Simulation summary

HfGe3O8 (space group P2/m) (on the lattice of HfTi3O8) was studied in DD-PBE0, where its computed Eg (direct) equals 3.110 eV.
Au2InAsSe4 (space group P1) was studied in HSE, where its computed Eg (direct) equals 1.477 eV.
Within DSH, SnAlAgSe4 (space group I-4) is found to have a computed Eg (direct) of 2.525 eV.
Within r²SCAN, ferroelectric lithium metaniobate (-1.2% uniaxial strain along [0001]) is found to have a computed Eg (direct) of 4.089 eV. Experiment gives unstrained LiNbO3 (R3c) a smallest direct gap of 3.8 eV (single crystal, optical absorption).
ZnAg2SiO4 (space group Pc) (+3% biaxial strain in the (001) plane, other dimensions held) was studied in revPBE0, where its computed Eg (direct) equals 3.012 eV.
K3HF2 (space group P-3m1) was studied in GGA-PBEsol, where its computed Eg (direct) equals 4.409 eV.
AuCsSe2O8 (space group P-1) was studied in HSE, where its computed Eg (direct) equals 3.787 eV.
Within HSE, BaAl2O4 (barium aluminum oxide) (space group I4_1/a) is found to have a computed Eg (direct) of 4.176 eV. Experimentally, BaAl2O4 (P63) has an optical gap of 6.5 eV (roughly, at 10 K, by ultraviolet excitation spectroscopy, on a powder).
Na5HBr3F (space group Cm) was studied in HSE, where its computed Eg (direct) equals 5.443 eV.
Within GW (G0W0 from HSE06), Tl3TeBr (space group C2/m) (+1.5% biaxial strain in the (100) plane) is found to have a computed Eg (direct) of 1.338 eV.
LiBa2AgAs2 (space group P-6m2) was studied in HSE, where its computed Eg (direct) equals 1.102 eV.
Within r²SCAN, Mg2V2O7 (magnesium pyrovanadate) (space group C2/m) is found to have a computed Eg (direct) of 3.050 eV.
AlRhCl6 (space group C2) was studied in HSE06+D3, where its computed Eg (direct) equals 3.666 eV.
Within GGA-PBEsol, In2SrSe4 (space group I422) is found to have a computed Eg (direct) of 1.734 eV.
Within HSEsol, Al3B2P3As2 (space group R3m) (-1.5% biaxial strain in the (0001) plane) is found to have a computed Eg (direct) of 1.415 eV, an energy difference ΔE with respect to the unstrained lattice of 5.424 meV/atom and a mean in-plane stress (negative in compression) of -3.401 GPa.
Pb2Sb2O4BrCl (space group Amm2) (+0.8% uniaxial strain along [001]) was studied in r²SCAN, where its computed Eg (direct) equals 2.400 eV.